Relaxed structures from a DFT study of interstitial Ar in La2O3 (Ia-3)

They can include metastable forms and reference structures, such as a clean host or a free molecule. Learned potentials proposed many of the starting structures, and made any amorphous part.

A periodic cell (ArLa64O96), relaxed in r2SCAN:
161
Lattice="-11.3787 -11.3787 0 -11.3787 0 -11.3787 0 -11.3787 -11.3787" pbc="T T T"
O -12.984 -12.854 -21.622
Ar -21.289 -21.29 -21.289
O -15.915 -15.486 -21.295
O -18.548 -18.22 -21.219
La -14.559 -17.076 -19.912
La -13.907 -11.366 -19.921
La -17.075 -14.228 -19.584
La -11.471 -8.466 -19.493
O -18.536 -15.916 -18.659
O -15.616 -12.543 -18.655
O -18.219 -21.22 -18.548
O -15.917 -18.659 -18.536
O -12.552 -12.957 -18.538
O -9.903 -10.265 -18.542
O -21.219 -18.548 -18.219
O -15.489 -15.611 -18.232
O -12.979 -9.887 -18.216
La -14.229 -19.586 -17.076
La -17.075 -17.075 -17.075
La -19.912 -14.558 -17.076
La -14.23 -13.899 -17.075
La -11.383 -11.383 -17.061
La -8.548 -8.893 -17.07
O -15.487 -21.296 -15.915
O -18.659 -18.537 -15.917
O -12.97 -15.614 -15.922
O -9.798 -12.854 -15.915
O -15.496 -9.921 -15.913
O -12.544 -18.657 -15.617
O -18.232 -15.49 -15.611
O -15.921 -12.97 -15.614
O -10.223 -9.796 -15.583
O -12.549 -7.272 -15.6
O -15.611 -18.233 -15.49
O -21.295 -15.916 -15.486
O -9.921 -15.916 -15.498
O -12.856 -12.556 -15.476
O -7.153 -10.228 -15.49
La -17.076 -19.913 -14.558
La -11.389 -14.231 -14.561
La -19.585 -17.077 -14.23
La -13.898 -17.076 -14.231
La -14.56 -11.391 -14.228
La -8.869 -11.387 -14.229
La -3.197 -11.381 -14.239
La -13.899 -5.694 -14.217
La -11.365 -19.92 -13.908
La -17.076 -14.231 -13.899
La -5.694 -14.217 -13.9
La -11.387 -8.54 -13.894
O -12.854 -21.622 -12.984
O -9.887 -18.216 -12.979
O -15.615 -15.922 -12.971
O -18.538 -12.552 -12.957
O -7.153 -12.54 -12.974
O -12.852 -10.224 -12.97
O -9.922 -6.856 -12.972
O -12.555 -15.478 -12.857
O -21.622 -12.985 -12.854
O -10.224 -12.972 -12.852
O -15.914 -9.799 -12.853
O -4.545 -9.805 -12.854
O -6.857 -7.284 -12.85
O -12.543 -4.101 -12.846
O -12.957 -18.539 -12.553
O -15.477 -12.858 -12.555
O -18.656 -15.617 -12.544
O -7.271 -15.6 -12.549
O -4.101 -12.846 -12.543
O -9.803 -9.927 -12.541
O -12.974 -7.154 -12.54
La -8.467 -19.494 -11.471
La -11.384 -17.062 -11.383
La -14.229 -14.562 -11.39
La -19.92 -13.909 -11.366
La -8.538 -13.895 -11.386
La -17.061 -11.384 -11.383
La -11.39 -11.391 -11.39
La -5.696 -11.382 -11.38
La -14.229 -8.869 -11.386
La -2.866 -8.855 -11.38
La -8.547 -8.215 -11.386
La -11.381 -5.697 -11.383
La -5.702 -5.701 -11.392
La -14.238 -3.196 -11.38
O -18.541 -9.903 -10.265
O -9.796 -15.584 -10.223
O -12.971 -12.854 -10.224
O -7.29 -9.923 -10.229
O -15.49 -7.153 -10.227
O -4.12 -7.157 -10.218
O -9.794 -4.267 -10.23
O -10.264 -18.542 -9.903
O -15.915 -15.498 -9.922
O -18.216 -12.98 -9.887
O -6.855 -12.973 -9.921
O -12.54 -9.804 -9.926
O -1.29 -9.786 -9.905
O -10.23 -7.29 -9.923
O -12.854 -15.916 -9.799
O -9.926 -12.542 -9.803
O -15.583 -10.224 -9.795
O -4.266 -10.231 -9.794
O -7.162 -6.858 -9.806
O -12.854 -4.546 -9.805
O -9.904 -1.292 -9.786
La -11.386 -14.23 -8.869
La -17.069 -8.549 -8.891
La -5.707 -8.543 -8.867
La -11.381 -2.867 -8.856
La -8.892 -17.07 -8.548
La -19.494 -11.473 -8.466
La -13.894 -11.387 -8.54
La -8.214 -11.386 -8.546
La -8.867 -5.708 -8.542
La -3.191 -5.693 -8.545
La -11.386 -8.547 -8.215
La -5.665 -2.878 -8.197
O -15.599 -12.55 -7.271
O -9.923 -10.23 -7.29
O -12.85 -6.857 -7.284
O -7.151 -4.547 -7.279
O -10.227 -15.49 -7.152
O -12.539 -12.975 -7.153
O -6.857 -9.805 -7.162
O -4.547 -7.28 -7.151
O -1.501 -6.816 -7.237
O -10.218 -4.121 -7.157
O -7.283 -12.85 -6.856
O -12.973 -9.922 -6.855
O -9.805 -7.163 -6.858
O -4.1 -4.237 -6.85
O -7.237 -1.502 -6.817
La -14.216 -13.9 -5.694
La -11.383 -11.381 -5.697
La -5.698 -11.39 -5.701
La -8.542 -8.867 -5.707
La -2.877 -8.197 -5.664
La -11.392 -5.702 -5.7
La -5.694 -5.694 -5.693
La -0.005 -5.674 -5.668
La -8.545 -3.191 -5.692
La -5.668 -0.006 -5.674
O -9.805 -12.854 -4.546
O -7.279 -7.152 -4.546
O -1.594 -4.23 -4.524
O -10.23 -9.795 -4.266
O -6.85 -4.1 -4.237
O -4.524 -1.595 -4.23
O -12.846 -12.544 -4.101
O -7.156 -10.218 -4.12
O -4.236 -6.85 -4.099
La -11.38 -14.239 -3.197
La -5.692 -8.545 -3.189
La -8.855 -11.381 -2.867
La -8.197 -5.665 -2.877
O -4.229 -4.524 -1.594
O -6.816 -7.237 -1.5
O -9.786 -9.906 -1.291
La -0.131 -0.13 -0.131
La -5.673 -5.668 -0.005

A periodic cell (ArLa64O96, charge +2, atomic moments summing to 1.8 μB), relaxed in r2SCAN:
161
Lattice="-11.3787 -11.3787 0 -11.3787 0 -11.3787 0 -11.3787 -11.3787" pbc="T T T"
O -12.98 -12.851 -21.613
O -15.889 -15.461 -21.301
O -18.557 -18.24 -21.142
La -14.538 -17.071 -19.953
La -13.903 -11.383 -19.906
La -17.053 -14.218 -19.582
La -11.415 -8.549 -19.596
O -18.545 -15.897 -18.655
O -9.941 -10.195 -18.666
O -15.906 -18.65 -18.573
O -15.603 -12.539 -18.649
O -18.26 -21.143 -18.545
O -12.536 -12.957 -18.538
O -15.471 -15.619 -18.252
O -21.179 -18.514 -18.215
O -12.983 -9.896 -18.214
La -14.228 -19.578 -17.083
La -22.636 -17.178 -17.073
La -17.062 -17.07 -17.09
La -11.386 -17.06 -17.072
La -14.22 -13.902 -17.071
La -17.051 -11.375 -17.064
La -11.388 -11.38 -17.067
La -5.771 -11.325 -17.071
La -8.54 -8.865 -17.061
La -19.865 -14.516 -17.03
O -15.5 -21.291 -15.926
O -18.664 -18.522 -15.916
O -12.964 -15.604 -15.908
O -9.797 -12.834 -15.908
O -15.487 -9.922 -15.893
O -12.549 -18.655 -15.616
O -18.226 -15.474 -15.612
O -15.903 -12.972 -15.603
O -10.226 -9.781 -15.605
O -15.612 -18.223 -15.505
O -21.328 -15.906 -15.459
O -9.922 -15.905 -15.488
O -12.842 -12.54 -15.492
O -7.172 -10.196 -15.488
O -12.569 -7.185 -15.458
La -17.064 -19.895 -14.553
La -11.382 -14.224 -14.553
La -19.555 -17.07 -14.207
La -13.899 -17.064 -14.232
La -14.545 -11.389 -14.223
La -8.854 -11.394 -14.222
La -3.198 -11.366 -14.226
La -11.4 -19.904 -13.898
La -17.057 -14.225 -13.891
La -5.703 -14.221 -13.899
La -11.316 -8.568 -13.854
La -14.09 -6.092 -13.71
O -12.858 -21.604 -12.98
O -9.93 -18.238 -12.96
O -15.602 -15.908 -12.961
O -18.54 -12.534 -12.964
O -7.143 -12.54 -12.967
O -12.824 -10.244 -12.958
O -9.863 -6.863 -12.954
O -12.645 -4.27 -13.03
O -21.657 -13.025 -12.877
O -12.538 -15.485 -12.842
O -10.208 -12.968 -12.839
O -15.904 -9.796 -12.835
O -4.536 -9.798 -12.846
O -6.82 -7.265 -12.834
O -4.103 -12.858 -12.565
O -12.973 -18.532 -12.544
O -18.644 -15.603 -12.527
O -7.3 -15.589 -12.544
O -15.491 -12.841 -12.529
O -9.759 -9.933 -12.526
O -12.816 -7.296 -12.291
La -8.563 -19.604 -11.385
La -17.046 -17.069 -11.361
La -11.392 -17.076 -11.391
La -14.228 -14.556 -11.385
La -19.911 -13.896 -11.385
La -8.533 -13.887 -11.371
La -17.087 -11.392 -11.389
La -11.346 -11.405 -11.38
La -5.683 -11.38 -11.366
La -0.033 -11.378 -11.383
La -2.859 -8.854 -11.377
La -8.485 -8.214 -11.359
La -11.274 -5.676 -11.37
La -14.221 -3.175 -11.401
La -5.775 -17.033 -11.328
La -14.219 -8.952 -11.334
O -15.497 -7.142 -10.307
O -9.796 -15.614 -10.203
O -12.953 -12.85 -10.217
O -18.65 -9.915 -10.231
O -7.246 -9.917 -10.197
O -4.073 -7.139 -10.171
O -9.759 -4.215 -10.202
O -10.225 -18.657 -9.905
O -15.911 -15.477 -9.906
O -18.258 -12.955 -9.934
O -6.845 -12.961 -9.909
O -12.514 -9.818 -9.898
O -1.167 -9.798 -9.921
O -10.177 -7.26 -9.91
O -12.819 -4.522 -9.861
O -12.847 -15.918 -9.801
O -9.914 -12.559 -9.777
O -15.603 -10.224 -9.783
O -4.221 -10.215 -9.792
O -7.121 -6.856 -9.773
O -9.935 -1.157 -9.818
La -11.398 -14.26 -8.886
La -17.079 -8.537 -8.87
La -11.378 -2.841 -8.862
La -5.66 -8.528 -8.829
La -8.837 -17.09 -8.573
La -19.618 -11.366 -8.556
La -13.874 -11.303 -8.606
La -8.192 -11.38 -8.527
La -8.838 -5.69 -8.515
La -3.167 -5.649 -8.497
La -11.353 -8.514 -8.203
La -5.741 -2.841 -8.231
O -15.643 -12.428 -7.339
O -9.903 -10.215 -7.254
O -12.838 -6.846 -7.3
O -10.124 -15.517 -7.175
O -12.504 -12.806 -7.247
O -1.441 -6.826 -7.181
O -7.142 -4.538 -7.246
O -10.217 -4.102 -7.155
O -6.836 -9.786 -7.143
O -4.496 -7.229 -7.086
O -9.793 -7.149 -6.85
O -4.137 -4.098 -6.879
O -7.307 -1.445 -6.871
O -7.27 -12.84 -6.832
O -12.945 -9.916 -6.839
O -12.025 -14.776 -6.196
La -14.337 -13.593 -5.874
La -11.331 -11.319 -5.657
La -8.521 -8.847 -5.696
La -5.707 -5.671 -5.655
La -8.548 -3.166 -5.686
La -2.844 -8.201 -5.617
Ar -2.558 -4.706 -4.702
O -9.782 -12.822 -4.486
O -7.273 -7.135 -4.534
O -4.576 -1.552 -4.277
O -10.215 -9.782 -4.222
O -6.856 -4.1 -4.217
O -12.883 -12.6 -4.132
O -7.174 -10.232 -4.113
O -4.255 -6.919 -3.983
La -11.342 -14.183 -3.185
La -5.743 -8.57 -3.146
La -8.85 -11.359 -2.832
La -8.225 -5.687 -2.842
O -4.285 -4.573 -1.525
O -6.878 -7.267 -1.439
O -9.811 -9.931 -1.155

A periodic cell (ArLa64O96, charge -1, atomic moments summing to 0.4 μB), relaxed in r2SCAN:
161
Lattice="-11.3787 -11.3787 0 -11.3787 0 -11.3787 0 -11.3787 -11.3787" pbc="T T T"
O -12.944 -12.839 -21.607
O -15.909 -15.48 -21.286
O -18.539 -18.225 -21.168
La -14.553 -17.067 -19.909
La -13.92 -11.378 -19.927
La -17.066 -14.223 -19.576
La -11.412 -8.527 -19.595
O -18.533 -15.911 -18.652
O -9.91 -10.158 -18.68
O -15.629 -12.539 -18.635
O -18.219 -21.191 -18.528
O -15.92 -18.662 -18.53
O -12.598 -12.989 -18.537
O -13.013 -9.874 -18.394
O -21.189 -18.506 -18.227
O -15.494 -15.615 -18.222
La -11.159 -11.596 -17.285
La -14.228 -19.589 -17.067
La -17.066 -17.072 -17.075
La -19.911 -14.551 -17.073
La -8.52 -8.836 -17.066
La -14.228 -13.905 -17.036
O -15.458 -21.288 -15.893
O -18.644 -18.519 -15.897
O -12.973 -15.655 -15.91
O -15.59 -9.89 -15.934
O -9.767 -12.849 -15.848
Ar -12.79 -9.967 -15.658
O -12.553 -18.677 -15.597
O -18.225 -15.484 -15.604
O -15.941 -12.956 -15.567
O -10.054 -9.752 -15.569
O -12.511 -7.167 -15.579
O -15.608 -18.224 -15.486
O -21.287 -15.904 -15.48
O -9.918 -15.919 -15.502
O -7.102 -10.221 -15.473
O -12.88 -12.703 -15.436
La -17.058 -19.912 -14.547
La -11.379 -14.238 -14.526
La -19.575 -17.062 -14.226
La -13.899 -17.078 -14.223
La -14.64 -11.448 -14.152
La -3.169 -11.378 -14.219
La -8.852 -11.347 -14.217
La -13.882 -5.68 -14.218
La -11.378 -19.907 -13.898
La -17.093 -14.24 -13.879
La -5.69 -14.22 -13.892
La -11.309 -8.463 -13.807
O -12.848 -21.582 -12.989
O -9.915 -18.214 -12.97
O -15.611 -15.915 -12.961
O -18.538 -12.536 -12.963
O -7.142 -12.533 -12.95
O -21.597 -12.964 -12.871
O -12.866 -10.245 -12.856
O -9.891 -6.808 -12.925
O -12.549 -15.492 -12.829
O -10.219 -12.947 -12.816
O -15.929 -9.825 -12.844
O -4.533 -9.797 -12.839
O -6.842 -7.271 -12.835
O -12.533 -4.098 -12.83
O -12.96 -18.528 -12.534
O -18.653 -15.611 -12.542
O -7.276 -15.595 -12.536
O -15.521 -12.866 -12.497
O -4.096 -12.841 -12.525
O -9.8 -9.878 -12.506
O -12.931 -7.154 -12.517
La -8.537 -19.582 -11.377
La -11.372 -17.069 -11.382
La -5.692 -17.064 -11.374
La -14.221 -14.559 -11.373
La -19.922 -13.885 -11.39
La -8.534 -13.887 -11.379
La -11.383 -11.372 -11.362
La -5.686 -11.385 -11.38
La -14.228 -8.875 -11.37
La -2.845 -8.857 -11.39
La -8.517 -8.19 -11.354
La -5.692 -5.686 -11.376
La -14.214 -3.169 -11.356
La -17.109 -11.374 -11.345
La -11.381 -5.655 -11.338
O -9.795 -15.602 -10.221
O -12.966 -12.848 -10.215
O -18.67 -9.918 -10.22
O -7.274 -9.914 -10.221
O -15.493 -7.151 -10.217
O -4.107 -7.146 -10.226
O -9.775 -4.216 -10.208
O -1.158 -9.783 -9.967
O -10.224 -18.64 -9.925
O -15.904 -15.482 -9.922
O -18.237 -12.98 -9.904
O -6.846 -12.962 -9.912
O -12.551 -9.788 -9.89
O -10.221 -7.274 -9.909
O -9.899 -1.124 -9.899
O -12.843 -15.909 -9.795
O -9.91 -12.546 -9.775
O -15.616 -10.224 -9.787
O -4.238 -10.208 -9.803
O -7.146 -6.852 -9.793
O -12.839 -4.531 -9.777
La -11.374 -14.224 -8.862
La -17.09 -8.543 -8.859
La -5.695 -8.536 -8.871
La -11.31 -2.797 -8.836
La -3.189 -5.663 -8.551
La -8.87 -17.069 -8.533
La -19.61 -11.446 -8.487
La -13.894 -11.382 -8.53
La -8.205 -11.383 -8.534
La -8.871 -5.701 -8.523
La -11.382 -8.54 -8.2
La -5.677 -2.834 -8.196
O -15.574 -12.538 -7.273
O -9.915 -10.229 -7.276
O -12.853 -6.87 -7.277
O -1.501 -6.813 -7.267
O -7.163 -4.519 -7.292
O -10.21 -15.465 -7.158
O -12.529 -12.965 -7.152
O -6.853 -9.79 -7.159
O -4.572 -7.234 -7.177
O -10.254 -4.21 -7.168
O -7.291 -12.846 -6.856
O -12.964 -9.923 -6.843
O -9.793 -7.182 -6.849
O -4.104 -4.219 -6.847
O -7.169 -1.479 -6.814
La -2.918 -8.115 -5.759
La -8.581 -3.147 -5.758
La -11.384 -17.051 -5.684
La -14.218 -13.889 -5.685
La -17.046 -11.372 -5.685
La -11.377 -11.379 -5.69
La -5.705 -11.373 -5.683
La -8.537 -8.863 -5.693
La -11.382 -5.711 -5.682
La -5.723 -5.647 -5.685
O -9.792 -12.842 -4.539
O -7.281 -7.14 -4.533
O -1.59 -4.201 -4.516
O -10.225 -9.792 -4.234
O -6.847 -4.086 -4.229
O -4.509 -1.588 -4.214
O -12.833 -12.532 -4.102
O -7.178 -10.205 -4.099
O -4.225 -6.827 -4.135
La -11.374 -14.219 -3.173
La -5.698 -8.529 -3.185
La -8.208 -5.666 -2.853
La -8.867 -11.375 -2.85
O -4.228 -4.528 -1.575
O -6.851 -7.264 -1.46
O -9.789 -9.904 -1.18
La -11.385 -11.375 -0.022

A periodic cell (ArLa64O96, charge +1, atomic moments summing to 0.9 μB), relaxed in r2SCAN:
161
Lattice="-11.3787 -11.3787 0 -11.3787 0 -11.3787 0 -11.3787 -11.3787" pbc="T T T"
La -11.369 -11.373 -22.741
O -12.942 -12.861 -21.596
O -15.92 -15.503 -21.303
O -18.516 -18.237 -21.169
La -14.574 -17.086 -19.91
La -13.895 -11.389 -19.916
La -17.066 -14.237 -19.581
La -11.348 -8.539 -19.591
O -15.588 -12.564 -18.653
O -9.883 -10.244 -18.655
O -18.524 -15.919 -18.642
O -18.219 -21.227 -18.499
O -15.936 -18.676 -18.511
O -12.506 -13.006 -18.53
O -21.143 -18.543 -18.229
O -15.482 -15.62 -18.223
O -12.925 -9.94 -18.239
La -22.728 -17.077 -17.073
La -17.074 -17.068 -17.056
La -19.903 -14.555 -17.062
La -14.222 -13.906 -17.074
La -17.059 -11.403 -17.07
La -11.373 -11.388 -17.096
La -8.533 -8.865 -17.057
La -14.266 -19.585 -17.03
La -11.45 -17.076 -17.02
La -5.691 -11.365 -16.964
O -18.658 -18.533 -15.881
O -12.985 -15.604 -15.875
O -9.732 -12.863 -15.944
O -15.466 -9.923 -15.925
O -15.5 -21.29 -15.842
O -12.57 -18.648 -15.577
O -18.224 -15.483 -15.595
O -15.885 -12.974 -15.602
O -10.22 -9.817 -15.613
O -12.526 -7.274 -15.614
O -15.618 -18.23 -15.46
O -21.289 -15.905 -15.468
O -9.921 -15.876 -15.497
O -12.812 -12.54 -15.488
O -7.159 -10.203 -15.44
La -17.068 -19.894 -14.507
La -11.39 -14.228 -14.538
La -19.583 -17.058 -14.214
La -13.908 -17.081 -14.193
La -14.528 -11.376 -14.245
La -8.855 -11.38 -14.206
La -3.167 -11.37 -14.163
La -13.904 -5.694 -14.243
La -11.378 -19.916 -13.885
La -17.06 -14.211 -13.898
La -5.685 -14.228 -13.888
La -11.386 -8.546 -13.916
O -9.915 -18.221 -12.976
O -18.545 -12.538 -12.993
O -7.143 -12.536 -12.964
O -12.822 -10.236 -12.96
O -9.92 -6.877 -12.985
O -12.838 -21.595 -12.923
O -15.609 -15.906 -12.948
O -12.516 -15.49 -12.854
O -15.872 -9.759 -12.872
O -12.564 -4.118 -12.858
O -21.59 -12.963 -12.834
O -10.215 -12.969 -12.85
O -4.523 -9.783 -12.797
O -6.833 -7.242 -12.809
O -7.269 -15.614 -12.571
O -15.475 -12.816 -12.555
O -13.002 -7.173 -12.585
O -12.967 -18.529 -12.507
O -18.644 -15.582 -12.527
O -4.118 -12.847 -12.508
O -9.783 -9.932 -12.55
La -17.093 -11.313 -11.461
La -8.529 -19.579 -11.381
La -11.366 -17.07 -11.372
La -17.063 -17.019 -11.37
La -14.175 -14.526 -11.422
La -19.922 -13.884 -11.408
La -8.517 -13.902 -11.38
La -11.362 -11.392 -11.381
La -14.219 -8.87 -11.392
La -8.536 -8.245 -11.421
La -17.066 -5.715 -11.383
La -11.422 -5.7 -11.432
La -14.236 -3.182 -11.371
La -5.683 -11.356 -11.33
La -2.862 -8.842 -11.323
O -9.896 -4.272 -10.307
O -9.771 -15.609 -10.22
O -12.957 -12.847 -10.204
O -18.672 -9.898 -10.199
O -7.285 -9.895 -10.196
O -15.491 -7.192 -10.214
O -4.145 -7.093 -10.183
O -18.121 -12.841 -9.963
O -10.325 -7.419 -9.961
O -10.207 -18.656 -9.92
O -15.825 -15.388 -9.933
O -6.847 -12.969 -9.912
O -12.556 -9.819 -9.922
O -1.154 -9.803 -9.903
O -12.817 -15.897 -9.803
O -9.909 -12.549 -9.809
O -15.611 -10.288 -9.795
O -7.252 -6.832 -9.827
O -12.857 -4.561 -9.793
O -9.871 -1.207 -9.781
O -4.228 -10.194 -9.747
La -11.355 -14.23 -8.853
La -17.064 -8.561 -8.85
Ar -7.358 -4.026 -8.91
La -11.368 -2.886 -8.891
La -5.758 -8.452 -8.753
La -8.843 -17.07 -8.536
La -19.544 -11.395 -8.536
La -8.198 -11.397 -8.526
La -13.808 -11.338 -8.53
La -9.186 -6.028 -8.525
La -3.149 -5.653 -8.538
La -16.61 -13.766 -8.356
La -11.483 -8.618 -8.149
O -9.919 -10.245 -7.28
O -1.411 -6.834 -7.296
O -7.237 -6.745 -7.311
O -10.198 -15.493 -7.15
O -6.822 -9.875 -7.152
O -12.9 -6.848 -7.246
O -10.091 -4.187 -7.171
O -12.512 -12.98 -7.128
O -15.44 -12.306 -7.101
O -4.364 -7.264 -7.148
O -4.247 -4.1 -6.934
O -7.093 -1.615 -6.934
O -7.265 -12.87 -6.844
O -12.966 -9.916 -6.802
O -10.042 -7.276 -6.741
La -8.478 -8.817 -5.751
La -11.342 -11.381 -5.657
La -2.786 -8.235 -5.709
La -5.64 -5.787 -5.708
La -14.177 -13.868 -5.609
La -8.575 -3.122 -5.646
O -9.787 -12.843 -4.516
O -7.257 -7.154 -4.488
O -1.583 -4.234 -4.542
O -6.873 -4.108 -4.338
O -10.205 -9.781 -4.226
O -4.239 -6.844 -4.162
O -4.509 -1.584 -4.175
O -12.828 -12.541 -4.067
O -7.137 -10.21 -4.119
La -11.359 -14.229 -3.155
La -5.68 -8.549 -3.188
La -8.858 -11.35 -2.865
La -8.211 -5.696 -2.854
O -4.233 -4.54 -1.598
O -6.843 -7.283 -1.472
O -9.792 -9.914 -1.154

A periodic cell (ArLa32O48), relaxed in r2SCAN:
81
Lattice="0 0 -11.3787 0 11.3787 0 11.3787 0 0" pbc="T T T"
La 5.707 11.359 -11.362
O 9.898 9.94 -10.352
O 4.113 1.44 -10.216
O 7.275 4.187 -10.21
O 1.61 7.162 -10.222
O 10.222 1.605 -9.902
O 1.17 4.098 -9.926
O 9.943 6.718 -9.901
O 6.716 7.168 -9.94
O 4.545 9.786 -9.89
O 7.177 1.143 -9.787
O 4.224 4.5 -9.788
O 1.502 10.209 -9.794
La 5.678 2.813 -8.862
La 0.08 8.541 -8.911
La 3.171 0.007 -8.519
La 8.909 0.078 -8.522
La 8.156 5.611 -8.545
La 2.517 5.676 -8.546
Ar 8.535 8.531 -8.532
La 0.009 2.873 -8.205
La 5.609 8.521 -8.156
O 1.465 1.187 -7.278
O 9.888 4.543 -7.281
O 4.187 6.855 -7.273
O 6.846 4.082 -7.164
O 1.145 7.279 -7.178
O 7.123 10.348 -7.171
O 4.518 1.589 -7.14
O 10.35 9.899 -7.126
O 9.791 1.501 -6.856
O 1.574 4.247 -6.849
O 4.081 9.902 -6.845
O 7.167 7.126 -6.715
La 0.014 0.024 -5.68
La 5.681 0.013 -5.663
La 2.842 2.533 -5.677
La 8.52 3.17 -5.677
La 5.664 5.681 -5.673
La 11.359 5.708 -5.708
La 2.815 8.205 -5.679
La 8.524 8.909 -5.61
O 7.279 1.464 -4.5
O 4.08 4.22 -4.503
O 9.786 7.178 -4.543
O 1.589 9.926 -4.519
O 1.184 1.609 -4.218
O 10.215 4.114 -4.246
O 4.501 7.279 -4.223
O 6.856 9.791 -4.187
O 4.22 1.184 -4.079
O 7.141 4.517 -4.098
O 1.442 6.849 -4.115
O 9.903 10.22 -4.08
La 5.679 2.842 -3.155
La 0.012 8.545 -3.173
La 8.861 5.68 -2.874
La 2.533 0.008 -2.844
La 8.204 0.008 -2.815
La 3.157 5.68 -2.845
La 0.009 2.846 -2.531
La 5.678 8.519 -2.515
O 9.925 1.17 -1.59
O 1.469 4.504 -1.609
O 7.164 6.844 -1.606
O 4.247 10.215 -1.576
O 4.505 4.079 -1.468
O 10.211 7.274 -1.503
O 1.188 9.787 -1.466
O 6.852 1.575 -1.441
O 1.61 1.468 -1.185
O 9.786 4.224 -1.187
O 4.1 7.14 -1.17
O 7.28 9.888 -1.144
La 8.546 8.156 -0.08
La 0.025 0.007 -0.015
La 8.548 2.516 -0.008
La 2.846 3.155 -0.009
La 0.008 5.674 -0.025
La 5.674 5.664 -0.007
La 2.875 8.861 -0.011

A periodic cell (ArLa32O48, charge +1, atomic moments summing to 0.9 μB), relaxed in r2SCAN with forces of up to 0.14 eV/Å left:
81
Lattice="0 0 -11.3787 0 11.3787 0 11.3787 0 0" pbc="T T T"
Ar 2.852 0.34 -11.374
La 8.538 2.515 -11.37
La 2.847 3.321 -11.371
La 5.717 5.685 -11.368
La 11.36 5.685 -11.373
La 8.54 8.163 -11.371
La 2.845 8.775 -11.37
La 5.836 11.304 -11.35
O 7.299 4.222 -10.179
O 1.589 7.114 -10.217
O 9.76 9.903 -10.222
O 4.313 1.598 -9.984
O 10.244 1.556 -9.932
O 1.178 4.098 -9.915
O 6.856 7.266 -9.901
O 4.538 9.777 -9.905
O 7.204 1.149 -9.785
O 4.222 4.545 -9.811
O 9.913 6.827 -9.792
O 1.41 10.139 -9.695
La 5.757 2.869 -8.802
La 11.377 8.517 -8.829
La 2.524 5.687 -8.514
La 8.232 5.7 -8.518
La 8.87 11.364 -8.512
La 3.198 11.337 -8.411
La 0.006 2.828 -8.205
La 5.701 8.512 -8.189
O 1.48 1.151 -7.277
O 9.921 4.508 -7.272
O 4.237 6.831 -7.26
O 7.15 10.209 -7.269
O 4.549 1.562 -7.094
O 6.863 4.099 -7.121
O 1.172 7.253 -7.139
O 10.205 9.78 -7.141
O 9.794 1.457 -6.847
O 1.581 4.216 -6.849
O 7.281 7.138 -6.839
O 4.106 9.9 -6.812
La 2.851 2.523 -5.683
La 8.54 3.151 -5.681
La 0.001 5.692 -5.704
La 5.695 5.691 -5.661
La 2.852 8.169 -5.68
La 8.538 8.845 -5.682
La 5.706 11.361 -5.66
La 11.369 11.366 -5.704
O 1.59 9.9 -4.554
O 7.282 1.456 -4.517
O 4.116 4.217 -4.515
O 9.795 7.138 -4.524
O 1.153 1.562 -4.271
O 10.212 4.102 -4.243
O 4.53 7.252 -4.224
O 6.873 9.776 -4.222
O 4.217 1.149 -4.086
O 7.154 4.509 -4.093
O 1.462 6.831 -4.107
O 9.928 10.208 -4.097
La 5.69 2.828 -3.161
La -0.001 8.511 -3.173
La 2.504 11.331 -2.952
La 3.176 5.688 -2.853
La 8.209 11.362 -2.855
La 8.843 5.7 -2.843
La 11.322 2.869 -2.564
La 5.697 8.512 -2.531
O 4.287 10.139 -1.667
O 9.873 1.148 -1.577
O 1.475 4.549 -1.554
O 7.164 6.827 -1.565
O 10.222 7.264 -1.462
O 1.159 9.773 -1.459
O 1.377 1.593 -1.376
O 6.832 1.554 -1.434
O 4.519 4.098 -1.448
O 9.779 4.222 -1.182
O 4.108 7.115 -1.145
O 7.317 9.903 -1.14
La 11.247 11.301 -0.014

A periodic cell (ArLa32O48), relaxed in r2SCAN:
81
Lattice="0 0 -11.3787 0 11.3787 0 11.3787 0 0" pbc="T T T"
La 0 0.005 -11.367
La 2.874 3.192 -11.351
La 0.008 5.704 -11.355
La 8.54 8.196 -11.376
La 5.671 11.376 -11.363
O 4.11 1.466 -10.217
O 7.281 4.234 -10.227
O 1.591 7.151 -10.214
O 9.8 9.906 -10.225
O 10.225 1.594 -9.92
O 1.168 4.112 -9.912
O 6.852 7.282 -9.917
O 4.53 9.794 -9.915
O 7.148 1.163 -9.801
O 4.237 4.533 -9.784
O 9.919 6.849 -9.794
O 1.474 10.207 -9.771
La 5.692 2.844 -8.87
La 0.009 8.528 -8.875
La 8.194 5.716 -8.556
La 8.853 0.002 -8.543
La 2.519 5.688 -8.523
La 3.191 11.376 -8.539
La 11.365 2.84 -8.208
La 5.696 8.545 -8.202
O 1.471 1.141 -7.287
O 9.887 4.542 -7.284
O 4.234 6.853 -7.275
O 7.152 10.214 -7.266
O 4.539 1.584 -7.162
O 6.817 4.141 -7.183
O 1.178 7.295 -7.159
O 10.243 9.781 -7.157
O 9.781 1.476 -6.965
O 1.583 4.231 -6.854
O 7.273 7.155 -6.851
O 4.087 9.909 -6.861
La 8.469 3.265 -5.776
La 0.125 11.26 -5.807
La 5.683 0.006 -5.684
La 2.858 2.53 -5.687
La 0.001 5.7 -5.683
La 5.681 5.714 -5.692
La 2.856 8.191 -5.693
La 8.543 8.861 -5.671
O 7.167 1.481 -4.572
O 4.114 4.237 -4.526
O 9.789 7.148 -4.529
O 1.606 9.911 -4.548
Ar 9.903 1.482 -4.21
O 1.28 1.597 -4.214
O 10.269 4.216 -4.207
O 4.534 7.273 -4.223
O 6.842 9.783 -4.191
O 4.236 1.159 -4.095
O 7.172 4.537 -4.148
O 1.477 6.843 -4.106
O 9.91 10.104 -4.09
La 5.699 2.835 -3.193
La 0.004 8.525 -3.158
La 8.889 5.685 -2.854
La 2.524 0.019 -2.846
La 3.186 5.693 -2.844
La 8.118 11.292 -2.775
La 5.667 8.511 -2.498
La 0.093 2.914 -2.423
O 7.149 6.842 -1.584
O 4.229 10.217 -1.574
O 9.906 1.118 -1.474
O 6.848 1.54 -1.478
O 4.543 4.106 -1.456
O 1.499 4.568 -1.547
O 10.221 7.268 -1.453
O 1.171 9.801 -1.457
O 9.844 4.211 -1.151
O 4.099 7.149 -1.155
O 1.604 1.498 -1.145
O 7.243 9.885 -1.123
La 8.55 2.495 -0.005
La 5.699 5.685 -0.004
La 2.84 8.866 0
